Calculations on cubic perovskite CsCdF3 (Pm-3m) (+1.2% uniaxial strain along [001]) with r²SCAN yield a volume per atom of 18.2 Å³/atom. Calculations on orthorhombic W2MoSi6 (C222) (+3% biaxial strain parallel to (001)) with HSE06 yield a calculated minimum direct energy gap of 0.677 eV. Calculations on trigonal ordered Sn0.4375Ge0.125Si0.4375 (P3m1) with LDA (remark: doubtful: it includes the strain energy of another functional's geometry) yield a ΔHf of 0.16 eV atom⁻¹. With PET-OMAD-S (machine-learned potential), we obtain for monoclinic TaTi3Si4 (Pm) (remark: without LO-TO splitting) a top zone-centre optical mode of 460 1/cm. With GGA-PBE, we obtain for orthorhombic Sr2RhO2S2 (Imm2) (+2% biaxial strain parallel to (001)) a cell parameter a of 4.099 Å, a cell length b of 4.632 Å, a lattice constant c of 14.16 Å, a density of 4.623 g/cm³, a mean nearest-neighbor separation of 2.292 Å and a smallest first-neighbour distance of strontium of 2.372 Å. With GFN1-xTB (tight binding), we obtain for monoclinic ordered Ga1.5Al0.5O3 (Cm) (-1.5% biaxial strain parallel to (001)) a ΔE vs. the undeformed cell of 4.064 meV atom⁻¹ and an average in-plane normal stress (+ tensile, − compressive) of -4.002 GPa. Calculations on CsKCl2 (R-3m) (-0.5% biaxial strain in the (0001) plane) with MS2 yield a volume per atom of 36.4 Å³/atom. With GGA-PBEsol, we obtain for MgAl2S2Se2 (I41md) (+3.6% biaxial strain in the (001) plane, other dimensions held) a mean nearest-neighbor separation of 2.508 Å, a smallest first-neighbour distance of magnesium of 2.506 Å and a longest Mg–X distance (X = first-shell neighbor) of 2.599 Å. Calculations on HfWN2 (P4/mmm) with AM05 yield a calculated band gap Eg of 0.00 eV. With GGA-PBEsol, we obtain for NiAs-type SnCu (P63/mmc) (uniaxial strain ε = -3% along [0001]) (remark: doubtful) a ΔE vs. the undeformed cell of 7.633 meV atom⁻¹. Calculations on trigonal HfTi2N3 (P-3m1) with PET-OMAD-S (machine-learned potential) yield a ΔHf of -1.93 eV atom⁻¹. Calculations on CsSnI2Br perovskite (P4/mmm) (uniaxial strain ε = -0.75% along [100]) with GGA-PBEsol yield a volume per atom of 43.7 Å³/atom. With rVV10, we obtain for Ge2As2Te5 (P-3m1) (-1.2% biaxial strain in the (0001) plane) a cell parameter a of 4.176 Å, a lattice constant c of 17.12 Å, a density of 5.991 g/cm³, a mean nearest-neighbor separation of 2.946 Å, a smallest first-neighbour distance of arsenic of 2.878 Å and a longest As–X distance (X = first-shell neighbor) of 3.080 Å. Experimentally, unstrained Ge2As2Te5 (trigonal, P-3m1) has a = 4.084, c = 17.01 Å and a density of 6.3 g/cm³ (X-ray density). Calculations on rhombohedral KLi6BiO6 (R-3m) (uniaxial strain ε = +1.5% along [1-100]) with GLLB-SC yield a calculated minimum direct energy gap of 3.368 eV. With LDA, we obtain for Ge3Si3N8 (R3) (-3.6% biaxial strain in the (0001) plane) a calculated minimum direct energy gap of 3.252 eV. With PW91, we obtain for TiWO5 (I4mm) (remark: doubtful: it includes the strain energy of another functional's geometry) a ΔHf of -2.45 eV atom⁻¹. Calculations on monoclinic ordered MoS1.75Se0.25 (Cm) (uniaxial strain ε = +0.5% along [010]) with GFN1-xTB (tight binding) (remark: doubtful: it relaxed to a cell whose proportions differ from the given one's by over 8%) yield a ΔE vs. the undeformed cell of 0.191 meV atom⁻¹ and a stress along the uniaxial loading direction (positive for tension) of 0.663 GPa. With SevenNet-0 (machine-learned potential), we obtain for orthorhombic SnSi5Ge6 (Pmm2) (uniaxial strain ε = -1.5% along [010]) a volume per atom of 22.8 Å³/atom. Calculations on a 2D form of gallium telluride (biaxially strained in plane by -0.5%) with PBE0@PBE yield a calculated band gap Eg of 2.75 eV. With r²SCAN, we obtain for a 2D form of bismuth telluride a conduction band minimum below the vacuum level of 4.40 eV. With GGA-PBE, we obtain for InGa3Al2P6 (Pm) a vt (polycrystal) of 3.563 km s⁻¹ and a Debye characteristic temperature from elastic data of 422.2 K. Calculations on AlH3 (R-3c) with GGA-PBE yield a density of 1.443 g/cm³, a mean nearest-neighbor separation of 1.724 Å, a cell parameter a of 4.494 Å, a lattice constant c of 11.85 Å and a mean distance between the hydrogen site and the 2 closest atoms of 1.724 Å. Experiment gives it a density of 1.42 g/cm³ and a = 4.449, c = 11.804 Å (powder). Calculations on CuAu-I Ga0.5Al0.5As with WC yield a calculated band gap Eg of 0.96 eV. With PBE+D3(BJ), we obtain for monoclinic ZrSnS2Se2 (P2/m) (ε_biax = +3% in the (100) plane, all other strains zero) a ΔE vs. the undeformed cell of 15.05 meV atom⁻¹ and an average in-plane normal stress (+ tensile, − compressive) of 3.442 GPa. With PET-MAD-S 1.6 (machine-learned potential), we obtain for rhombohedral aluminium sulfide (R-3c) a lowest optical phonon frequency at Γ (imaginary shown as negative) of 170.6 1/cm. Calculations on hexagonal boron phosphide (P63/mmc) with r²SCAN yield a D(E) averaged from about 0.2 eV below to about 0.2 eV above EF of 0.251 states/eV per atom and an average band velocity magnitude at EF of 11.23 10⁵ m/s. Calculations on trigonal NiRhCo (P3m1) with SevenNet-0 (machine-learned potential) yield a bulk modulus of 238 GPa. With GGA-PBE, we obtain for trigonal CdHgSeTe (P3m1) a volume per atom of 33.4 Å³/atom. With PET-OMat-S (machine-learned potential), we obtain for cubic K2ScCuI6 (Fm-3m) a lowest optical phonon frequency at Γ (imaginary shown as negative) of -33.39 1/cm. Calculations on monoclinic Cd3In2GeO8 (Cm) (-1% biaxial strain parallel to (001)) with GGA-PBEsol yield a ΔE vs. the undeformed cell of 1.248 meV atom⁻¹ and an average in-plane normal stress (+ tensile, − compressive) of -1.461 GPa. With GGA-PBEsol, we obtain for orthorhombic GaAlAsSb (Pmm2) (uniaxial strain ε = -1.5% along [100]) a longest Sb–X distance (X = first-shell neighbor) of 2.631 Å and an average lateral strain of 0.370 %. Calculations on triclinic cesium strontium chloride (P1) (cell parameters taken from CsSrBr3) with GGA-PBE yield a mean nearest-neighbor separation of 3.141 Å and a mean distance between the chlorine site and the 2 closest atoms of 3.017 Å.